First-principles data

K2ZnZrO4 [F-43m] by DFT (PBE) → mean atomic volume 22.3 Å³/atom
GePbCSn [P3m1] by DFT (PBE) → mean atomic volume 23.4 Å³/atom
Pt₄GeSi [No. 187] by PET-MAD-S 1.6 (machine-learned potential) (remark: doubtful: it relaxed to a cell whose proportions differ from the given one's by over 8%) → mean atomic volume 14.9 Å³/atom
tetragonal tungsten silicide [No. 139] by DFT (PBE) → mean atomic volume 13.7 Å³/atom; vs lab value: volume = 13.48 Å³/atom (diffraction)
InScAl₂O₆ [No. 14] by SevenNet-0+D3(BJ) (machine-learned potential) → mean atomic volume 11.0 Å³/atom
MgZn₂S₂Se [No. 156] by PET-OMAD-S (machine-learned potential) → mean atomic volume 21.3 Å³/atom
LiWO3 [Pm-3m] by PET-OMat-S (machine-learned potential) → mean atomic volume 12.3 Å³/atom
Sn₅Ge₁₁ [No. 156] by PET-MAD-S 1.6 (machine-learned potential) → mean atomic volume 26.9 Å³/atom
Pd2Cu2InGa [P-6m2] by DFT (PBE) → mean atomic volume 15.1 Å³/atom
aluminium thiophosphate [No. 82] by DFT (r2SCAN) → mean atomic volume 22.7 Å³/atom; vs lab value: AlPS4 (P222): volume = 23.99 Å³/atom (diffraction)
silver tantalate [No. 167], +0.75% uniaxial strain parallel to [0001] by revTPSS → mean atomic volume 12.2 Å³/atom; vs lab value: unstrained AgTaO3 (R3c): volume = 12.10 Å³/atom (diffraction)
InSb [P4/mmm] by DFT (PBEsol) → mean atomic volume 27.8 Å³/atom; vs lab value: InSb (F-43m): volume = 33.98 Å³/atom (diffraction)
Sn₃Sb₂ [No. 224] by MACE-MPA-0 (machine-learned potential) → mean atomic volume 37.1 Å³/atom
calcium subnitride [No. 166] by PET-OMAD-S (machine-learned potential) → mean atomic volume 24.8 Å³/atom; vs lab value: volume = 24.02 Å³/atom (298 K, diffraction)
TaWMo₃As₅ [No. 156] by PET-OMAD-S (machine-learned potential) → mean atomic volume 16.0 Å³/atom
HfSiGe₂O₈ [No. 2] by DFT (PBE) → mean atomic volume 10.0 Å³/atom
FeCoNi₆ [No. 123] by DFT (PBE) → mean atomic volume 11.0 Å³/atom
GeSi₇ [No. 6], -1.2% uniaxial strain parallel to [001] by PET-MAD-S 1.6 (machine-learned potential) → mean atomic volume 20.3 Å³/atom
TaNb₄N₅ [No. 166], 12 GPa by DFT (PBE) → mean atomic volume 10.4 Å³/atom
LaBiAl2O6 [R32], at 7.5 GPa by DFT (PBEsol) → mean atomic volume 10.4 Å³/atom
copper antimony diselenide [No. 160] by DFT (PBE) → mean atomic volume 26.9 Å³/atom
Fe₄SnGe₇ [No. 38] by DFT (PBEsol) → mean atomic volume 14.3 Å³/atom
zincblende gallium mononitride, +1.5% uniaxial strain parallel to [111] by Stillinger-Weber (force field) → mean atomic volume 11.6 Å³/atom; vs lab value: unstrained GaN (P63mc): volume = 11.52 Å³/atom (diffraction)
w-boron nitride [No. 186] by DFT (PBEsol) → mean atomic volume 5.9 Å³/atom; vs lab value: BN (F-43m): volume = 5.91 Å³/atom (diffraction)
ScNbC₂ [No. 166] by DFT (PBEsol) → mean atomic volume 11.5 Å³/atom
CdZn₂S₃ [No. 156], (0001) in-plane biaxial strain of -2.4% by DFT (PBE) → mean atomic volume 21.3 Å³/atom
ScGaAlN3 [Imm2], -1% biaxial strain in the (001) plane by DFT (PBE) → mean atomic volume 9.8 Å³/atom
GeC [R-3m], at 4.5 GPa by PBE+D3(BJ) → mean atomic volume 13.8 Å³/atom
yttrium orthoniobate [No. 31] by DFT (PBEsol) → mean atomic volume 12.5 Å³/atom; vs lab value: YNbO4 (C2/c): volume = 12.22 Å³/atom (diffraction)
4H-carborundum, P63mc configuration 2 prior to optimization by DFT (LDA) → mean atomic volume 10.3 Å³/atom; vs lab value: SiC (R3m): volume = 10.33 Å³/atom (diffraction)
Nd₃GdAl₄O₁₂ [No. 6] by PBE+U → mean atomic volume 10.8 Å³/atom
Ga₂NP [No. 156] by DFT (PBE) → mean atomic volume 16.1 Å³/atom